{"compound": "AgTi", "space_group": "I4_1/amd", "method": "r2SCAN meta-GGA", "average volume per atom [Å^3/atom]": 17, "experimental value": "AgTi (P4/mmm): volume 17.17 Å³/atom (diffraction)"}
{"compound": "PbAs", "space_group": "C2/m", "system": "-4.5% uniaxial strain along [001]", "method": "HSE06 hybrid DFT", "near-Fermi-level density of states (DOS, window half-width ≈ 0.4 eV) [states/eV per atom]": 0.124}
{"compound": "TiCo", "space_group": "Pm-3m", "method": "vdW-DF", "near-Fermi-level density of states (DOS, window half-width ≈ 0.2 eV) [states/eV per atom]": 1.117, "average electron speed at the Fermi level [10⁵ m/s]": 3.062, "spin polarisation near the Fermi level [%]": 21.73, "maximum spin magnetic moment on a single atom [Bohr magnetons]": 0.838}
{"compound": "Nb3S2Te4", "space_group": "P3m1", "system": "at 4.5 GPa", "method": "r2SCAN+D3(BJ)", "lattice constant a [Å]": 3.465, "cell length c [Å]": 19.55, "ρ [g/cm^3]": 6.973, "average nearest-neighbor distance [Å]": 2.663, "⟨dNN⟩ (Nb site, 6-fold coordination) [Å]": 2.665}
{"compound": "AgCaAs", "space_group": "P-6m2", "method": "PET-OMAD-S (machine-learned potential)", "isotropic shear modulus μ (Hill approximation) [GPa]": 27.42, "E_Hill [GPa]": 71.21, "stiffness matrix element C11 [GPa]": 135.1, "stiffness matrix element C12 [GPa]": 68.32, "stiffness matrix element C13 [GPa]": 22.64, "stiffness matrix element C33 [GPa]": 75.43}
{"compound": "KLa2NbO6", "space_group": "R3", "method": "WC", "average volume per atom [Å^3/atom]": 16}
{"compound": "Pb3Hg2S5", "space_group": "C2/m", "method": "HSE06 hybrid DFT", "calculated lowest direct band-gap energy E_dir [eV]": 1.607}
{"compound": "LaTiNi", "space_group": "Pnma", "method": "r2SCAN meta-GGA", "Debye temperature from elastic constants [K]": 205.1}
{"compound": "Ge5Se2I6", "space_group": "C2/m", "method": "rev-vdW-DF2", "average volume per atom [Å^3/atom]": 31}
{"compound": "Bi2Ca4O", "space_group": "I4/mmm", "method": "HSE06 hybrid DFT", "average volume per atom [Å^3/atom]": 27}
{"compound": "NbBi2CsSe6", "space_group": "C2/m", "method": "mBEEF", "remark": "doubtful: it includes the strain energy of another functional's geometry", "formation energy per atom [eV per atom]": -0.6}
{"compound": "SrAl2ZrO6", "space_group": "R32", "method": "DFT (PBEsol)", "remark": "doubtful", "mh* (harmonic average over directions) [m_0]": 1.912}
{"compound": "Pt6Ba2Si", "space_group": "C2/m", "method": "DFT (PBEsol)", "⟨dNN⟩ (Ba site, 17-fold coordination) [Å]": 3.353}
{"compound": "Au3Cu2La2", "space_group": "C2/m", "method": "SG4", "average volume per atom [Å^3/atom]": 20}
{"compound": "Al3Ir6Y2B", "space_group": "P-6m2", "method": "r2SCAN meta-GGA", "formation energy per atom [eV per atom]": -0.8}
{"compound": "SrZrIrAl", "space_group": "F-43m", "method": "rSCAN", "mh* (harmonic average over directions) [m_0]": 0.368}